formula  space group  system  lab value  functional  remark  result
ZrSiC2  P63mc, no. 186  (0001)-plane biaxial strain: +1.5%, cell clamped out of plane  -  PBE  -  harmonic average of the effective mass of holes over crystal directions 0.842 m_e; elastic strain energy 6.386 meV atom⁻¹; mean in-plane stress (negative in compression) 4.994 GPa
Ga3Al4PAs6  Cm  -2% biaxial strain in the (100) plane  -  PBE  -  unit cell dimension a 13.51 Å; cell length b 3.955 Å; c 11.86 Å; mass per unit volume 4.199 g cm⁻³; mean NN distance 2.428 Å; shortest As–neighbor distance in the first coordination shell 2.442 Å
PdPtCo2O4 (palladium platinum cobalt oxide)  C2/m, no. 12  -  -  PBEsol  -  shortest Co–neighbor distance in the first coordination shell 1.881 Å; maximum first-shell Co–neighbour separation r_max 1.890 Å
ordered GaSe0.5S0.5  P3m1, no. 156  +2% uniaxial deformation along [11-20], cell otherwise fixed  -  PBE+D3(BJ)  -  mean NN distance 2.421 Å; shortest S–neighbor distance in the first coordination shell 2.382 Å; maximum first-shell S–neighbour separation r_max 2.396 Å
intermetallic PtPdFe2  C2/m, no. 12  -  -  MACE-MPA-0 (machine-learned potential)  -  formation energy from the elements -0.07 eV per atom
ordered VTa0.5Nb0.5O4  Immm, no. 71  FM  -  LDA+U  doubtful: so small a gap may close between the k-points  theoretical bandgap energy 0.05 eV
Zn4VN4 (zinc vanadium nitride)  P-43m, no. 215  at 10 GPa  -  PBEsol  -  magnetic moment per atom 0.11 μB/atom
wurtzite InSb  P63mc  -  InSb (P63mc): a = 4.571, c = 7.522 Å (nanostructure, X-ray diffraction); InSb (zincblende, F-43m): density 5774 kg/m³ (300 K)  PBE  -  mass per unit volume 5.421 g cm⁻³; mean NN distance 2.863 Å; unit cell dimension a 4.668 Å; c 7.681 Å; mean bond length between the Sb site and its 4 nearest neighbours 2.866 Å